formula & symmetry & system & theory & result & experiment \\
\hline
Mg4Pd3Cd & R-3m & on the lattice of Mg4Pd3Zn & PET-OMat-S (machine-learned potential) & Voigt–Reuss–Hill shear modulus 28.74 GPa; modulus of elasticity (Hill average) 78.46 GPa; elastic constant C$_{11}$ 157.5 GPa; elastic constant C$_{12}$ 76.43 GPa; elastic constant C$_{13}$ 58.21 GPa; elastic constant C$_{33}$ 169.6 GPa & - \\
trigonal Cd$_3$ZnS$_3$Te & P3m1, trigonal & uniaxial ε_[11$\bar{2}$0] = +2%, ε$_⊥$ = 0 & Stillinger-Weber (force field) & strain energy per atom 3.612 meV/atom; uniaxial normal stress (compression negative) 2.215 GPa & - \\
monoclinic BaAg$_2$GeS$_3$Se & P2$_1$, monoclinic & -1% equibiaxial strain in (100) & PET-OMat-S (machine-learned potential) & volume per atom 25 Å3/atom & - \\
tetragonal Sc$_5$HfLi$_4$ & P4/mmm, tetragonal & in the Sc$_5$HfCu$_4$ lattice & DFT-PBEsol & incompressibility 75 GPa & - \\
triclinic C$_{14}$H$_{14}$N$_4$Se$_6$ & P$\bar{1}$, triclinic & - & rVV10 & volume per atom 12 Å3/atom & - \\
monoclinic C$_8$H$_{20}$Cl$_4$Se$_2$Sn & P2$_1$/c, monoclinic & - & r²SCAN+D3(BJ) & volume per atom 12 Å3/atom & volume = 11.92 Å³/atom (120 K, diffraction) \\
tetragonal GdZn$_2$SiGe & P4/mmm, tetragonal & - & DFT-r2SCAN & density of states N(E) averaged over approximately E$_F$ ± 0.4 eV 0.316 states/eV per atom; spin polarisation in the vicinity of the Fermi level -9.13 %; largest single-site spin moment (m$_{max}$) 6.842 Bohr magnetons & - \\
tetragonal LiCdBN$_2$ & I$\bar{4}$m2, tetragonal & - & r²SCAN+rVV10 & calculated E$_g$ 1.5 eV & - \\